Computed values

As measured, CaS (Fm-3m) has a bulk modulus of 64 GPa (high-pressure equation of state). Within PBE, rocksalt calcium sulphide [Fm-3m] is found to have a K0 of 57 GPa.

Within MACE-MPA-0 (machine-learned potential), TlCsIBr₂ [P4/mmm] is found to have a K0 of 16 GPa.

AgCu₃Co₄ [P-6m2] was studied in PET-OMat-S (machine-learned potential), where its K0 equals 156 GPa.

Measurements on CdSe (P63mc) find a bulk modulus of 55 GPa. Within PET-OMAD-S (machine-learned potential), cadmoselite (cadmium selenide) is found to have a K0 of 51 GPa.

Within PET-OMat-S (machine-learned potential), Sc₃Y₂N₅ [I4/mmm] is found to have a K0 of 170 GPa.

Within PET-OMat-S (machine-learned potential), Bi₇Si [Pm-3m] is found to have a K0 of 44 GPa.

Within PET-OMat-S (machine-learned potential), Ge₂SnN₄ [R3m] is found to have a K0 of 186 GPa.

Within PET-MAD-S 1.6 (machine-learned potential), Ga5P3NAs [Cm] is found to have a K0 of 87 GPa.

HgSc₃NaSb₂As₂ [Cmm2] was studied in PBE, where its K0 equals 41 GPa.

Measurements on Ge4TeSe3 (alloy, P63mc) find a bulk modulus of 20 GPa (synchrotron powder XRD in a diamond anvil cell). Within PBE, Ge4TeSe3 [R3m] is found to have a K0 of 34 GPa.

Within PET-OMat-S (machine-learned potential), NiCoAs₂ [Pnnm] is found to have a K0 of 143 GPa.

ordered InSe₀.₅S₀.₅ [Pmn2₁] was studied in PBEsol, where its K0 equals 33 GPa.

Within PBE, Pb5SSe4 [Immm] is found to have a K0 of 48 GPa.

Experiment gives Na (Im-3m) a bulk modulus of 6.967 GPa (bcc, 298 K, annealed). Na [Im-3m] was studied in PBE, where its K0 equals 10 GPa.

GaAlB₃N₂P₃ [Cm] was studied in MACE-MPA-0 (machine-learned potential), where its K0 equals 85 GPa.

ordered CdTe₀.₂₅Se₀.₇₅ [P-43m] was studied in bond-order (force field), where its K0 equals 42 GPa.

In experiments on Ta (Im-3m), the bulk modulus is 191 GPa (bcc). Within optB88-vdW, tantalum metal [Im-3m] is found to have a K0 of 196 GPa.

Within PBE, Cr3Si-type Nb₃Sb is found to have a K0 of 172 GPa.

Within PET-OMat-S (machine-learned potential), Ag₂Li [P-3m1] is found to have a K0 of 57 GPa.

Si₆SnGe₅ [P31m] was studied in SevenNet-l3i5 (machine-learned potential), where its K0 equals 63 GPa.

Within MACE-MPA-0 (machine-learned potential), zinc metastannate [C2/m] is found to have a K0 of 77 GPa.

Within GFN1-xTB (tight binding), Al₆Ga₄In₂As₃P₉ [P1] is found to have a K0 of 69 GPa.

SbI₃F₈ [P-1] was studied in LDA, where its K0 equals 26 GPa.

ZrSnO4 [P21/c] was studied in PET-OMAD-S (machine-learned potential), where its K0 equals 220 GPa.